{"formula": "Al3W3Nb2TaTi3", "sg": "#35", "xc": "HSE12s+SOC", "average volume per atom [Å³/atom]": 16.3}
{"formula": "CsMg4PAs2", "sg": "P4/mmm", "case": "-2% biaxial strain in the (100) plane", "xc": "r²SCAN", "average volume per atom [Å³/atom]": 25.5}
{"formula": "N", "sg": "P63/mmc", "case": "+1.5% uniaxial strain along [11-20]", "xc": "LDA", "average volume per atom [Å³/atom]": 18.0}
{"formula": "rock-salt TiN", "sg": "Fm-3m", "case": "+1% biaxial strain in the (001) plane", "xc": "GFN1-xTB (tight binding)", "average volume per atom [Å³/atom]": 9.3, "lab value": "unstrained TiN (Fm-3m): volume 9.49 Å³/atom (diffraction)"}
{"formula": "CuAgCdSnSTe3", "sg": "P1", "xc": "GGA-PBEsol", "average volume per atom [Å³/atom]": 28.6}
{"formula": "SnGe2SiS8", "sg": "#81", "xc": "r²SCAN", "average volume per atom [Å³/atom]": 24.9}
{"formula": "Ta2YLuO8", "sg": "#3", "xc": "r²SCAN", "average volume per atom [Å³/atom]": 12.1}
{"formula": "HgSn2Pb2Se5", "sg": "#8", "xc": "GGA-PBEsol", "average volume per atom [Å³/atom]": 27.0}
{"formula": "Ni3Mo4", "sg": "#191", "xc": "r²SCAN", "average volume per atom [Å³/atom]": 13.3}
{"formula": "Zn5BeSSe5", "sg": "#6", "case": "under 1.5 GPa pressure", "xc": "PET-MAD-S 1.6+D3(BJ) (machine-learned potential)", "average volume per atom [Å³/atom]": 20.4}
{"formula": "TiLaN2", "sg": "#123", "xc": "PET-OMat-S (machine-learned potential)", "average volume per atom [Å³/atom]": 14.5}
{"formula": "MgCdZn3S5", "sg": "R3m", "xc": "r²SCAN+rVV10", "average volume per atom [Å³/atom]": 21.0}
{"formula": "D03 Fe3Ge", "case": "-2.4% [111] uniaxial strain", "xc": "r²SCAN", "average volume per atom [Å³/atom]": 11.8, "lab value": "unstrained Fe3Ge (P63/mmc): volume 12.21 Å³/atom (diffraction)"}
{"formula": "RbBrF2", "sg": "P63/mmc", "xc": "r²SCAN", "average volume per atom [Å³/atom]": 27.0}
{"formula": "tungsten trioxide (WO3)", "sg": "#113", "case": "(001) in-plane biaxial strain of +0.75%", "xc": "SCAN+rVV10", "average volume per atom [Å³/atom]": 13.9, "lab value": "unstrained WO3 (P21/c): volume 13.22 Å³/atom (diffraction)"}
{"formula": "Zr3Se2S", "sg": "#155", "xc": "r²SCAN", "average volume per atom [Å³/atom]": 19.4}